formula  space group  system  lab value  method  mean atomic volume [Å³ per atom]
SnMg3SeTe3  #25  -  -  r2SCAN+rVV10  34.2
α-carbon tetrafluoride  #15  -  volume = 13.28 Å³/atom (diffraction)  rVV10  12.6
RaPdCl6  R-3m  -  -  LAK  26.8
In3SbSeS  #63  -  -  PET-OMAD-S (machine-learned potential)  24.6
PbGe2Si5  Pmm2  -  -  r2SCAN+SOC  22.8
KNaTiF6  #149  -  -  PET-OMat-S (machine-learned potential)  17.3
ordered Cs0.75K0.25I  #65  -  -  SOGGA11-X  55.0
Rb2TiCl4Br2  #139  under biaxial strain of +1.6% in the (001) plane  -  DFT-PBEsol  29.0
Zr2PS2  #12  -  -  optPBE-vdW  21.6
BaAu2B2  #139  -  -  MACE-MPA-0 (machine-learned potential)  20.2
Ag4CuNCl2  #71  -  -  DFT-PBEsol  18.9
NbVO5  #11  -  -  CHGNet 0.3.0+D3(BJ) (machine-learned potential)  11.7
rutile GeO2  P42/mnm  -2.25% biaxial strain in the (110) plane  unstrained GeO2 (P42/mnm): volume = 9.21 Å³/atom (diffraction)  rigid-ion Morse (force field)  9.1
Pd3Sn  #166  -  Pd3Sn (Pm-3m): volume = 15.61 Å³/atom (diffraction)  DFT-PBEsol  15.7
NaScS2  #164  -  -  vdW-DF-C09  20.0
NaSr4B3N6  Im-3m  -  volume = 15.48 Å³/atom (diffraction)  PET-OMat-S (machine-learned potential)  15.7
W2Ti2Si3Ge  Pm  -  -  r2SCAN+SOC  15.1
Zn3Te2O  #36  -  -  PET-MAD-S 1.6 (machine-learned potential)  21.3
HfSn2S6  #148  -  -  PET-OMAD-S+D3(BJ) (machine-learned potential)  21.1
Cs3RbAg2Bi2  #6  -  -  DFT (r2SCAN)  43.4
Co2FeCu7  #6  -  -  DFT (r2SCAN)  11.4
SrCu2Te2  #139  +1.2% uniaxial deformation along [100]  -  BLYP  26.9
B19 MoPt  -  -  -  rVV10  15.9
monoclinic Cu2GeS3  Cc  +0.75% biaxial strain in the (001) plane  -  r2SCAN+D3(BJ)-ATM  18.2